According to HSE, W₃Al₂ [No. 127] has a calculated VBM–CBM gap of 0.00 eV. At the HSE level, GdSc₃In₂N₆ [No. 156] shows a calculated VBM–CBM gap of 1.21 eV. According to HSE, NaTbO₂ [No. 141] has a calculated VBM–CBM gap of 4.57 eV. At the HISS level, In₄GaN₅ [No. 12] shows a calculated VBM–CBM gap of 2.25 eV. When Ga0.2In0.8N (alloy, P63mc) is measured, the band gap is 0.98 eV (film, 10 K, photoluminescence). At the HSE level, Sc₂GeS [No. 194] shows a calculated VBM–CBM gap of 0.00 eV. At the HSE level, chalcostibite CuSbS₂ (-1% uniaxial strain along [001]) shows a calculated VBM–CBM gap of 1.56 eV. In the lab, unstrained CuSbS2 (Pnma) shows a band gap of 1.4 eV (powder, diffuse reflectance). At the HSE level, AgIrS₂ [No. 160] shows a calculated VBM–CBM gap of 1.34 eV. At the HISS level, BaSrNb₂O₆ [No. 225] (at 10 GPa) shows a calculated VBM–CBM gap of 0.00 eV. According to r²SCAN+SOC, Sb2Al2N3P [P3m1] has a calculated VBM–CBM gap of 0.00 eV. At the DFT-LDA level, MgHfZn₂ [No. 225] shows a calculated VBM–CBM gap of 0.00 eV. At the HISS level, Y₂AgO₂ [No. 69] shows a calculated VBM–CBM gap of 0.00 eV. According to HSE, SrCaZn₂Si₂ [No. 164] has a calculated VBM–CBM gap of 0.00 eV. According to HSE12s, TaMo3N4 [P-3m1] has a calculated VBM–CBM gap of 0.00 eV. According to HSE12s, CaMg₂BiAs [No. 156] has a calculated VBM–CBM gap of 1.16 eV. According to r²SCAN, RuCu [No. 129] has a calculated VBM–CBM gap of 0.00 eV. At the B3PW91 level, Sr₂GeSiN₄ [No. 82] (on the lattice of Ca2GeSiN4) shows a calculated VBM–CBM gap of 5.39 eV. According to HSE, CsRbH₄N₂ [No. 6] (-1.5% biaxial strain in the (001) plane) has a calculated VBM–CBM gap of 3.32 eV. According to r²SCAN+SOC, Ga4BSb5 [R3m] (on the lattice of Al4BSb5) has a calculated VBM–CBM gap of 0.00 eV. At the DFT-LDA level, InSnIBr₂ [No. 12] shows a calculated VBM–CBM gap of 1.54 eV. According to HSE, Zr₃Te [No. 221] has a calculated VBM–CBM gap of 0.00 eV. According to GGA-PBEsol, Rb₂Li₂HfSe₄ [No. 21] has a calculated VBM–CBM gap of 2.54 eV. According to rev-vdW-DF2, Ca₂Ge₂TeSe₃ [No. 6] has a calculated VBM–CBM gap of 1.36 eV. According to AM05, RbBrF₂ [No. 194] (-2% biaxial strain in the (0001) plane) has a calculated VBM–CBM gap of 2.55 eV. At the HSE level, AgNi2Si [I4/mcm] shows a calculated VBM–CBM gap of 0.00 eV. According to HSEsol, Cu₂SiSe₃ [No. 44] (remark: doubtful) has a calculated VBM–CBM gap of 0.60 eV. According to evGW0@PBEsol, CdZnTe₂ [No. 156] has a calculated VBM–CBM gap of 1.55 eV. According to HSE, ScGaN₂ [No. 166] (+1% uniaxial strain along [0001]) has a calculated VBM–CBM gap of 2.62 eV. At the AM05 level, In₄PSb₃ [No. 38] shows a calculated VBM–CBM gap of 0.00 eV. According to HSE, Pd₂Cu [No. 194] has a calculated VBM–CBM gap of 0.00 eV. At the GGA-PBEsol level, Ac₄N₂SeO₂ [No. 12] shows a calculated VBM–CBM gap of 0.84 eV. At the r²SCAN level, Mg₃V₂O₈ [No. 64] (-1% biaxial strain in the (001) plane) shows a calculated VBM–CBM gap of 3.75 eV. In experiments on unstrained Mg3V2O8 (Cmce), the optical gap is 3.85 eV (fundamental absorption boundary, optical absorption). According to r²SCAN0, Pb7S2Se2Te3 [C2/m] has a calculated VBM–CBM gap of 1.59 eV.